Computed values

When CuNiSe$_{2}$ in P3m1 is calculated with PET-OMat-S (machine-learned potential) (remark: without LO-TO splitting), the highest optical phonon frequency at Γ is 248 1/cm. We ran GFN1-xTB (tight binding) on SiC in P-6m2 and found that its arithmetic mean of the Voigt and Reuss shear moduli is 121.5 GPa, its VRH Young's modulus is 302.5 GPa, its elastic constant C$_{11}$ is 375.6 GPa, its elastic constant C$_{12}$ is 113.6 GPa, its elastic constant C$_{13}$ is 88.93 GPa and its elastic constant C$_{33}$ is 447.4 GPa. In experiments on SiC (phase not stated), the shear modulus is 168.3 GPa (298 K, sample density 3.128 g/cm3) and the Young's modulus is 470 GPa (platelets). When Mo$_{4}$S$_{3}$Se$_{3}$Te$_{2}$ in P3m1 (+1.6% (0001) biaxial strain) is calculated with PET-OMat-S+D3(BJ) (machine-learned potential), the E(ε) − E(0) is 6.731 meV/atom and the half-trace of the in-plane stress tensor (compression negative) is 3.313 GPa. We ran PBEsol on Heusler Co2MnSi in Fm-3m (on the lattice of Co2MnGa) and found that its DOS near E$_{F}$ (about ±0.2 eV) is 0.310 states/eV per atom, its Fermi-surface average of v$_{F}$ is 5.075 10⁵ m/s, its spin polarization P close to the Fermi level is 99.02 %, its arithmetic mean of the Voigt and Reuss shear moduli is 105.5 GPa, its VRH Young's modulus is 269.9 GPa and its elastic constant C$_{11}$ is 297.6 GPa. When CaHfAu$_{10}$ in P6/mmm is calculated with WC, the DOS near E$_{F}$ (about ±0.4 eV) is 0.471 states/eV per atom. When Sn4AsF4Cl in Cm is calculated with MS2, the hole conductivity effective mass (directional harmonic mean) is 0.421 m_0. When Sr$_{2}$HfTiO$_{6}$ in I4/m is calculated with PBEsol, the a-axis length is 5.600 angstrom, the length of lattice vector c is 8.042 angstrom, the volumetric mass density is 6.551 g/cc, the avg. NN distance r$_{NN}$ is 2.098 angstrom, the shortest Ti–X distance (X in the first shell) is 1.959 angstrom and the maximum first-shell bond length around titanium is 1.964 angstrom. We ran PBEsol on In$_{2}$CTe in R3m and found that its DOS near E$_{F}$ (about ±0.2 eV) is 0.017 states/eV per atom. We ran LDA on Hf3V2Se8Te2 in P3m1 (+0.75% uniaxial strain along [1-100]) and found that its DOS near E$_{F}$ (about ±0.4 eV) is 0.495 states/eV per atom, its spin polarization P close to the Fermi level is 55.32 % and its largest local magnetic moment (spin contribution) is 1.413 Bohr magnetons. We ran rev-vdW-DF2 on GeHf$_{5}$N$_{8}$ in Pm (remark: doubtful) and found that its conduction-band effective mass is 0.44 m_0. When Zr2Ti2CrN5 in Immm (+3% uniaxial strain along [100]) is calculated with PET-OMat-S (machine-learned potential), the E(ε) − E(0) is 9.747 meV/atom and the tension-positive uniaxial stress is 9.861 GPa. We ran PBE+D2 on WC-type molybdenum phosphide and found that its average volume per atom is 14.4 A^3/atom. As measured, MoP (P-6m2) has a volume of 14.35 Å³/atom (diffraction). When ZrTi$_{3}$Se$_{8}$ in Cmmm is calculated with MACE-MPA-0 (machine-learned potential), the formation energy is -1.01 eV per atom. We ran rigid-ion Morse (force field) on Ba2SnTiO6 in P4/mmm (-0.5% biaxial strain in the (110) plane) and found that its average volume per atom is 13.3 A^3/atom. We ran HSEsol on Hf$_{2}$ZrSnO$_{8}$ in Pmm2 and found that its computed smallest valence-to-conduction band gap at the same k-point is 4.071 eV. When Sc3InAlN5 in C2/m is calculated with PET-OMat-S (machine-learned potential), the aggregate shear-wave velocity V$_{S}$ is 4.936 km/s and the Debye temperature (elastic) is 727.6 K.